Calculated properties

Crystal; Space group; Functional; Remark; Result; lab value
SnGe2F8; #14; HSE06; -; "calculated smallest valence-to-conduction band separation at the same k-point 5.18 eV; calculated E_g (with SOC) 5.15 eV"; -
CuBSe2; #14; HSE06+D3; -; "calculated smallest valence-to-conduction band separation at the same k-point 1.58 eV; calculated E_g (with SOC) 1.24 eV; ρ 5.47 g/cm³; energy relative to competing phases 162 meV/atom"; -
Rb12As4Se11; #1; HSE06+D3; -; "calculated smallest valence-to-conduction band separation at the same k-point 1.66 eV; calculated E_g (with SOC) 1.62 eV; ρ 3.87 g/cm³; energy relative to competing phases 38 meV/atom"; -
NaDyCu6O8; #200; r2SCANh; 4f levels left out; calculated smallest valence-to-conduction band separation at the same k-point 1.97 eV; -
Ga3AlN4; Cmc21; HSE06; -; calculated smallest valence-to-conduction band separation at the same k-point 3.80 eV; Ga3AlN4 (alloy, P63mc): band gap 3.95 eV (film, 106 nm, 300 K, spectroscopic ellipsometry)
La6Ce3N10; #160; r²SCAN; -; calculated smallest valence-to-conduction band separation at the same k-point 1.10 eV; -
BiTeOF7; #9; HSE06; -; "calculated smallest valence-to-conduction band separation at the same k-point 5.38 eV; calculated E_g (with SOC) 5.02 eV; ρ 4.58 g/cm³; energy relative to competing phases 29 meV/atom"; -
MnMoN2; Pbcm; HSE06; -; calculated smallest valence-to-conduction band separation at the same k-point 1.65 eV; -
NaOH·H2O; P21/c; HSE06; -; calculated smallest valence-to-conduction band separation at the same k-point 6.27 eV; -
KBeAs; #129; HSE06+D3; -; "calculated smallest valence-to-conduction band separation at the same k-point 1.71 eV; calculated E_g (with SOC) 1.54 eV; ρ 3.50 g/cm³; energy relative to competing phases 24 meV/atom"; -
Sr2GaMoO5N; Cc; HSE06; -; "calculated smallest valence-to-conduction band separation at the same k-point 4.29 eV; calculated E_g (with SOC) 4.13 eV"; -
W13Mo3S31; #160; HSE06; -; calculated smallest valence-to-conduction band separation at the same k-point 0.96 eV; -
Cs2Rb6K6Si4Te3F24; R-3m; HSE06; -; "calculated smallest valence-to-conduction band separation at the same k-point 3.12 eV; calculated E_g (with SOC) 2.86 eV"; -
Ba3SiO4(O2); #15; HSE06; -; "calculated smallest valence-to-conduction band separation at the same k-point 5.55 eV; calculated E_g (with SOC) 5.55 eV"; -
Sr2BeMnO5; Imma; HSE06; -; calculated smallest valence-to-conduction band separation at the same k-point 1.87 eV; -
Cs2LiAlAs2; #72; HSE06; -; "calculated smallest valence-to-conduction band separation at the same k-point 2.25 eV; calculated E_g (with SOC) 2.11 eV"; -